We ran GGA-PBEsol on tetragonal ZrGeO4 (zirconium orthogermanate) (I4_1/a) (+4.5% equibiaxial strain in (001)) (remark: without LO-TO splitting) and found that its highest zone-center phonon frequency is 700 cm⁻¹. Experimentally, unstrained ZrGeO4 (I41/a) has a highest zone-centre phonon of 802 cm⁻¹ (powder, Raman spectroscopy).
We ran GGA-PBEsol on monoclinic LiO8 (Cm) (remark: without LO-TO splitting) and found that its highest zone-center phonon frequency is 1510 cm⁻¹.
We ran PET-OMat-S (machine-learned potential) on rhombohedral ordered ZnSe0.2Te0.8 (R3m) (remark: without LO-TO splitting) and found that its highest zone-center phonon frequency is 210 cm⁻¹.
When wurtzite indium monophosphide (uniaxial [11-20] strain of -1.6%) is calculated with Vashishta (force field) (remark: without LO-TO splitting), the highest zone-center phonon frequency is 359 cm⁻¹. In the lab, unstrained InP (zinc blende (B3), F-43m) shows a highest zone-centre phonon of 306.9 cm⁻¹ (confocal micro-Raman).
When Co2Zn2Ge (P-3m1) is calculated with GGA-PBEsol (remark: without LO-TO splitting), the highest zone-center phonon frequency is 296 cm⁻¹.
When orthorhombic ordered Hg0.75Zn0.25Te (Amm2) (under 1 GPa pressure) is calculated with Stillinger-Weber (force field) (remark: without LO-TO splitting), the highest zone-center phonon frequency is 259 cm⁻¹.
We ran HSE on cubic OsLaNaH6 (F-43m) (remark: without LO-TO splitting) and found that its highest zone-center phonon frequency is 1956 cm⁻¹.
We ran HSE on cubic AuCaSrSb (F-43m) (uniaxial [100] strain of +1.5%) (remark: without LO-TO splitting) and found that its highest zone-center phonon frequency is 152 cm⁻¹.